First-principles data

* HfSi2 (P6222): AM05 (remark: doubtful: it includes the strain energy of another functional's geometry) heat of formation -0.6 eV per atom
* Cr5Ti (#12), -1.6% biaxial strain in the (010) plane: GGA-PBEsol calculated energy gap 0.0 eV
* Y2Cl2I3Br (#1): DFT-LDA harmonic mean of the directional hole effective masses 0.986 m_0
* BiK2Rb (#225): r²SCAN heat of formation -0.5 eV per atom
* Zn2CdCaTe4 (#160): r2SCAN+D3(BJ)-ATM harmonic mean of the directional hole effective masses 0.424 m_0
* ZrHfCa2Sb4 (#10): HSE calculated energy gap 0.0 eV
* hexagonal ZrO, -0.8% uniaxial strain along [1-100]: HSE lowest zone-center optical phonon frequency (negative if imaginary) 195.6 cm-1
* L12 InAg3: optB88-vdW cell volume per atom 19 Å³/atom; vs experimental value: volume 17.79 Å³/atom (diffraction)